Calculated properties

Calculations on In [Pm-3m] with WC+SOC yield a theoretical Eg of 0.00 eV. As measured, In (phase not stated) has a band gap of 0 eV (a metal, no gap).
Calculations on Hf2V [P-3m1] (+2% biaxial strain in the (0001) plane) with PBE yield a strain component in the direction normal to (0001) of -1.698 %.
Calculations on monoclinic HfZr2SnS8 [Cm] with PBE+D3(BJ) yield a theoretical Eg of 0.51 eV.
Calculations on tetragonal Fe5Pt3Ni2 [P4/mmm] ((100)-plane biaxial strain: -4.5%) with SevenNet-0 (machine-learned potential) yield a V/N of 12.5 Å³/atom.
Calculations on hexagonal BiTaC2 [P63mc] (in the unit cell of BiVC2) with HSE03 yield a theoretical Eg of 0.96 eV.
With PBE, we obtain for monoclinic AuCuMn2Sb2 [Cm] (+1% axial strain along [001] at fixed cross-section) a near-Fermi-level density of states (DOS, window half-width ≈ 0.4 eV) of 0.352 states/eV per atom, a maximum local spin moment of 4.073 Bohr magnetons, an E_strained − E_unstrained of 0.566 meV/atom and a uniaxial stress (+ tensile, − compressive) of 1.018 GPa.
Calculations on hexagonal NbWSe2Te2 [P-6m2] (-1% uniaxial strain parallel to [11-20]) with rev-vdW-DF2 yield a lattice constant c of 13.35 Å, a calculated density of 8.182 g/cc, a mean nearest-neighbour distance of 2.669 Å, a shortest Te–X distance (X in the first shell) of 2.727 Å, a longest Te–X distance (X = first-shell neighbor) of 2.734 Å and an average strain perpendicular to the loading direction of 0.240 %.
With PBEsol, we obtain for orthorhombic TiTaGe2 [Amm2] a lattice constant a of 8.406 Å, a lattice constant c of 5.115 Å, a calculated density of 9.639 g/cc and a mean nearest-neighbour distance of 2.698 Å.
With r2SCAN, we obtain for orthorhombic Ba2FeSnO6 [Pmmm] a net magnetization of 0.40 μB/atom.
With PBE+U, we obtain for monoclinic AuFeO3 [Cm] a V/N of 13.5 Å³/atom.
Calculations on rhombohedral GaBNSb [R3m] with r2SCAN (remark: doubtful) yield a near-Fermi-level density of states (DOS, window half-width ≈ 0.2 eV) of 0.111 states/eV per atom.
With rev-vdW-DF2, we obtain for trigonal Mo3Se4Te2 [P-3m1] a V/N of 22.0 Å³/atom.
With rigid-ion Morse (force field), we obtain for cubic CoCr2O4 [F-43m] ((111)-plane biaxial strain: -2.25%) a V/N of 10.2 Å³/atom. When unstrained CoCr2O4 (Fd-3m) is measured, the volume is 10.34 Å³/atom (diffraction).
With PBEsol+U, we obtain for tetragonal ordered Cd0.5Zn0.5Se [P-4m2] a V/N of 25.0 Å³/atom.
With LDA, we obtain for trigonal InAl4BN6 [P3m1] a theoretical Eg of 1.33 eV.
Calculations on Mo4IrPt2Ag [Pmm2] with r2SCAN+rVV10 yield a near-Fermi-level density of states (DOS, window half-width ≈ 0.2 eV) of 0.616 states/eV per atom.
Calculations on NbWO4 [Cmmm] (-1.6% uniaxial strain along [100]) with PBE yield a V/N of 11.5 Å³/atom.
Calculations on HfZr3O8 [Amm2] with PBE yield a V/N of 11.5 Å³/atom.
Calculations on cubic Ba2ZrSnO6 [Fm-3m] with PBEsol yield a V/N of 14.3 Å³/atom.
Calculations on Mn3Co3GaPb [P4mm] with r2SCAN yield a net magnetization of 1.81 μB/atom.
With optB88-vdW, we obtain for PtCoSi2 [P4/mmm] a theoretical Eg of 0.00 eV.
With PBEsol, we obtain for tetragonal BaLaCo2O6 [P4/mmm] (+2% equibiaxial strain in (001), other strain components zero) (remark: doubtful) a net magnetization of 0.44 μB/atom. As measured, unstrained Ba0.5La0.5CoO3 (P4/mmm) has a saturation moment per atom of 0.4 μB (5 K, SQUID magnetometry).
Calculations on monoclinic Ho4CrAs9 [C2/m] with PBE yield a V/N of 21.0 Å³/atom.
With PBE, we obtain for monoclinic GaAl2P3 [Cc] a V/N of 20.9 Å³/atom.